DFT results

Hf2VSeS5 (space group Cm), P = 1 GPa by HSE -> largest local spin magnetic moment μ_spin 1.103 μB
Fe2K6O5 (space group Cm), under uniaxial strain of -0.8% in the [001] direction by PBEsol+U (remark: doubtful: the result may owe much to the strain of another method's geometry) -> largest local spin magnetic moment μ_spin 3.582 μB
Ta2VO6 (space group P42/mnm), +3% biaxial strain in the (001) plane, other dimensions held by EV93 (remark: not the ground state) -> largest local spin magnetic moment μ_spin 2.482 μB, median optical transition energy 4.362 eV
CrRbSe2 (space group C2/c) by PBEsol+SOC -> largest local spin magnetic moment μ_spin 1.537 μB, max. abs. orbital moment on a single atom 0.001 μB
VMgSe2 (space group C2/m) by Hartree-Fock -> largest local spin magnetic moment μ_spin 2.773 μB
NaCl-type terbium monotelluride by HSE -> largest local spin magnetic moment μ_spin 5.979 μB
ZnCo4 (space group I4/m), magnetic configuration: parallel by PBEsol+SOC -> largest local spin magnetic moment μ_spin 1.499 μB, max. abs. orbital moment on a single atom 0.074 μB
SnMnNa2Se4 (space group I-4), under uniaxial strain of +2.4% in the [001] direction by TASK -> largest local spin magnetic moment μ_spin 4.467 μB
SnNi4SiO8 (space group F-43m), magnetic configuration: parallel by HLE17 -> largest local spin magnetic moment μ_spin 1.586 μB
MnGa2Se4 (space group I-4), +1% uniaxial strain along [001] by WC -> largest local spin magnetic moment μ_spin 4.190 μB; vs expt.: unstrained MnGa2Se4 (I-4): ordered moment 4.8 μB (for Mn, neutron powder diffraction at 4.2 and 3 K)
Mg2VPN4 (space group Fmm2) by HSE -> largest local spin magnetic moment μ_spin 1.527 μB
TlCrIO6 (space group C2), spins up-up-down by r²SCAN -> largest local spin magnetic moment μ_spin 2.028 μB, total energy with respect to the solution started from parallel spins -5.489 meV per Cr atom
CrRbS2 (space group C2/c) by GGA-PBEsol -> largest local spin magnetic moment μ_spin 1.186 μB
InMgTiCl6 (space group P312), on the lattice of InCdTiCl6 by vdW-DF-C09 -> largest local spin magnetic moment μ_spin 0.904 μB
monoclinic wolframite-type cupric tungstate by LDA+U (remark: not the ground state) -> largest local spin magnetic moment μ_spin 0.670 μB; vs expt.: CuWO4 (triclinic cuproscheelite, P-1): ordered moment 0.67 μB (for Cu)
rhombohedral lanthanum orthochromite, -1.5% biaxial strain parallel to (10-10) by mBJ -> largest local spin magnetic moment μ_spin 2.630 μB; vs expt.: unstrained LaCrO3 (Pnma): ordered moment 2.49 μB (powder, for Cr, neutron diffraction)
FeCaOTe (space group P21/m), +1% biaxial strain parallel to (001) by B3PW91 -> largest local spin magnetic moment μ_spin 3.494 μB
VHfO4 (space group C2/m), (001) biaxial strain, ε∥ = +2.4%, ε⊥ = 0 by mBEEF -> largest local spin magnetic moment μ_spin 1.093 μB
Cs2NaVClF5 (space group I4mm), spins alternating (001) planes by r²SCAN -> largest local spin magnetic moment μ_spin 1.852 μB
CaNiO2 (space group Pmmn), at 2 GPa by HSE -> largest local spin magnetic moment μ_spin 1.728 μB
BiMnO4 (space group I41/amd), up-up-down-down magnetic structure by LDA+U -> largest local spin magnetic moment μ_spin 1.624 μB, relative total energy (ferromagnetic start = 0) 17.57 meV per Mn atom
CuLaF6 (space group R-3m) by HSE -> largest local spin magnetic moment μ_spin 1.222 μB
double perovskite TaCrSr2O6, antiferromagnetic order between adjacent (001) planes by GGA-PBEsol -> largest local spin magnetic moment μ_spin 2.558 μB, energy relative to the FM-initialized state -76.25 meV per Cr atom
NiYO2 (space group P4/mmm), lattice parameters set to LaNiO2 values by DFT-LDA (remark: doubtful) -> largest local spin magnetic moment μ_spin 0.000 μB
CoCu2I4 (space group Fmm2), +1.5% biaxial strain parallel to (001) by DFT-LDA -> largest local spin magnetic moment μ_spin 2.128 μB
distrontium iridium tetroxide (space group P4/mmm), -3% biaxial strain parallel to (100) by GGA-PBEsol -> largest local spin magnetic moment μ_spin 1.264 μB, energy difference ΔE with respect to the unstrained lattice 28.57 meV per atom, mean in-plane stress σ∥ (positive = tensile) -6.550 GPa; vs expt.: unstrained Sr2IrO4 (single-layer Ruddlesden-Popper, tetragonal, I41/acd): ordered moment 0.29 μB (for Ir, neutron powder diffraction)
K2LiCrH6 (space group P-3m1) by DFT-LDA -> largest local spin magnetic moment μ_spin 2.803 μB
MnCd2PN4 (space group Amm2), lattice parameters set to Zn2MnPN4 values by r2SCAN-L -> largest local spin magnetic moment μ_spin 3.265 μB
Al4Pt5PdCe2 (space group Cmmm), lattice parameters set to Ca2PdPt5Al4 values by rev-vdW-DF2+SOC -> largest local spin magnetic moment μ_spin 0.670 μB, max. abs. orbital moment on a single atom 0.762 μB
PbFeTi (space group P63/mmc) by PBEsol+SOC (remark: not the ground state; doubtful) -> largest local spin magnetic moment μ_spin 1.436 μB
Mn2Cd2SSe3 (space group P1), under uniaxial strain of -1.2% in the [001] direction by GGA-PBEsol -> largest local spin magnetic moment μ_spin 4.123 μB, energy difference ΔE with respect to the unstrained lattice 0.476 meV per atom, tension-positive uniaxial stress -0.486 GPa
VAlO3 (space group C2/m), 120-degree spiral spin configuration by HSE -> largest local spin magnetic moment μ_spin 1.799 μB